Simulation summary

PBE+D3(BJ) predicts that a free-standing 2D crystal of PtHfSSe$_{3}$ [Pm] (layer number N = 1) (remark: doubtful) has an electron affinity of 4.71 eV. DFT (PBE) gives a neutral missing Cl atom (v$_{\mathrm{Cl}}$) in Na$_{3}$ClI$_{2}$ [P$\bar{3}$m1] (supercell size: 24 atoms) an avg. 1NN radial relaxation around the defect (+ outward, − inward) of 0.049 Å and a largest atomic shift in the host crystal of 0.056 Å. DFT (PBE) predicts that SnTiCa$_{2}$O$_{6}$ [I4/m] has an electron effective mass m* of 0.71 m₀. revPBE predicts that the (1 0 0) facet of Fe$_{2}$BaPAs [I4mm] (3.8 Å thick film) (remark: doubtful) has an electron affinity of 4.15 eV. DFT (PBE) gives CrTaO4 [Cmmm] a Debye temperature (elastic) of 553.0 K. r²SCAN+rVV10 gives an Y dopant on a Sr site (Y$_{\mathrm{Sr}}$) in tetragonal strontium carbide [I4/mmm] (substituted fraction x = 1/8) a ΔE$_{sub}$ of -0.27 eV. TPSS gives Sc substituting for Hf in HfTi2C3 [P-3m1] (1 in 4) (remark: doubtful: it includes the strain energy of another functional's geometry) a ΔE$_{sub}$ of 1.05 eV. DFT (PBEsol) predicts that the (100) surface of C54 TiSi2 [Fddd] (4.8 Å film) has a work function φ of 3.96 eV. Experimentally, TiSi2 (Fddd) has a work function of 3.95 eV. DFT-LDA predicts that CuPt-ordered GaInSb$_{2}$ has an E$_{form}$ of -0.08 eV per atom. PBE+D3 predicts that Cd$_{2}$SeS [P$\bar{4}$m2] has an arithmetic mean of the Voigt and Reuss shear moduli of 15.11 GPa, a Young's modulus (Voigt–Reuss–Hill average) of 41.54 GPa, an energy of mixing ΔE$_{mix}$ (reference states: CdSe and CdS, both in space group F$\bar{4}$3m) of 5.780 meV atom⁻¹, a polycrystalline Poisson's ratio ν (Hill average) of 0.374, a polycrystalline longitudinal elastic wave velocity v$_{l}$ of 3.821 km/s and a polycrystalline transverse sound velocity of 1.712 km/s. DFT (PBE) predicts that the (100) surface of Ni2GaBi [Pmn21] (6.1 Å film) has a mean NN distance of 2.469 Å, a separation of the film's two opposite outermost atomic planes of 4.616 Å and a shortest interatomic distance d$_{min}$ of 2.349 Å. PBE+D3(BJ) gives a neutral missing Sn atom (v$_{\mathrm{Sn}}$) in SnNbSe$_{4}$ [P$\bar{3}$m1] (24-atom supercell, referenced to the pure elements) a formation enthalpy of 3.60 eV. PBE+D3 gives AlGa$_{2}$As$_{3}$ [Pm] an electron effective mass m* of 0.06 m₀. PBE+D3(BJ) gives Ti$_{2}$SSe$_{3}$ [P3m1] a lattice parameter along the a axis of 3.415 Å and a c-axis length of 12.13 Å. DFT-LDA predicts that the (001) surface of monoclinic ZrO2 [P21/c] (5.2 Å film) has an ionization energy of 7.45 eV. SevenNet-l3i5 (machine-learned potential) predicts that FeCoTe2 [Imm2] (remark: without LO-TO splitting) has a highest phonon wavenumber at q = 0 (without LO–TO splitting) of 227 cm^-1. DFT (PBE) gives Ca2PtZn [Amm2] a V/N of 24.9 Å3/atom. DFT (r2SCAN) predicts that SnGeSi$_{4}$O$_{12}$ [C222] has an E$_{form}$ of -2.51 eV per atom. PBE+D3(BJ) gives a Nb dopant on a Ta site (Nb$_{\mathrm{Ta}}$) in WTaSe$_{4}$ [P$\bar{6}$m2] (substituted fraction x = 1/4) an average DOS within approximately ±0.4 eV of the Fermi level of 0.366 states/eV per atom. DFT-LDA gives an As dopant on a Ge site (As$_{\mathrm{Ge}}$) in Si$_{3}$C$_{2}$Ge [P2$_{1}$] (substituted fraction x = 1/4) an average DOS within approximately ±0.4 eV of the Fermi level of 0.174 states/eV per atom. PET-OMat-S (machine-learned potential) gives PbSiGe$_{10}$ [P1] an E$_{form}$ of 0.19 eV per atom. HSE06@PBE gives epsilon-gallium selenide a theoretical bandgap energy of 1.49 eV. In the lab, GaSe (P-6m2) shows a band gap of 2.0 eV (300 K). PBE0@PBE gives the (0001) facet of corundum-type indium oxide [R$\bar{3}$c] (14.8 Å thick film) a theoretical bandgap energy of 3.17 eV. When bulk In2O3 (corundum type, R-3c) is measured, the band gap is 3.0 eV (approximate). DFT (r2SCAN) gives a Pb dopant on a Ga site (Pb$_{\mathrm{Ga}}$) in AlGaInBSb$_{4}$ [Cm] (substituted fraction x = 1/4) a lattice parameter along the a axis of 16.00 Å, a lattice parameter b of 4.283 Å, a c-axis length of 7.461 Å, a mean dopant–neighbour distance over the 4 closest atoms of 2.910 Å and a ΔV$_{atom}$/V$_{atom}$ of 2.338 %. DFT (r2SCAN) predicts that the (0 0 1) facet of AlPt$_{2}$Mg [P2$_{1}$] (10.0 Å thick film) has an E$_{surf}$ of 1.27 J/m². HSE06@PBE predicts that a free-standing 2D crystal of SnSSe [P2$_{1}$/m] (layer number N = 1) has a theoretical minimum direct band gap of 1.771 eV. DFT (PBEsol) predicts that a neutral Ti antisite on the W site (Ti$_{\mathrm{W}}$) (next to 4 Nb, 6 Si and 2 W) in NbW$_{2}$TiSi$_{4}$ [Pmm2] (32-atom supercell, referenced to the pure elements) has a formation enthalpy of -1.27 eV. DFT (PBEsol) gives a slab cut parallel to the (110) plane of PdFeMnSi (about 8 Å thick, with chromium in place of the outermost iron) a mean NN distance of 2.471 Å, an out-of-plane distance between the outermost atoms of 6.972 Å and a minimum distance d$_{min}$ from a substitution site to any atom in the rest of the slab of 2.511 Å. DFT (PBEsol) predicts that the (10$\bar{1}$0) facet of wurtzite zinc oxide [P6$_{3}$mc] (11.2 Å thick film) has an ionization energy of 5.82 eV. Experiment gives it an ionisation energy of 7.82 eV ((10-10) face). HSEsol predicts that zinc blende ZnS has a theoretical bandgap energy of 3.09 eV. In experiments on it, the band gap is 3.68 eV (cubic, 298 K). DFT (PBEsol) gives Na2LiSb [P63mc] a harmonic average of the effective mass of holes over crystal directions of 0.260 m₀, an arithmetic mean of the Voigt and Reuss shear moduli of 6.54 GPa, a Young's modulus (Voigt–Reuss–Hill average) of 17.71 GPa, a Γ-point frequency of the computational cell's topmost phonon branch of 327.4 cm^-1, an energy of mixing ΔE$_{mix}$ (reference states: Na$_{3}$Sb and Li$_{3}$Sb, both in space group P63/mmc) of 52.98 meV atom⁻¹ and a polycrystalline Poisson's ratio ν (Hill average) of 0.354. hybrid DFT (HSE06) gives CdPbI4 [R-3m, #166] a theoretical largest gap near E$_{F}$ of 2.685 eV and a theoretical energy separation between the highest filled and lowest empty states of 2.685 eV.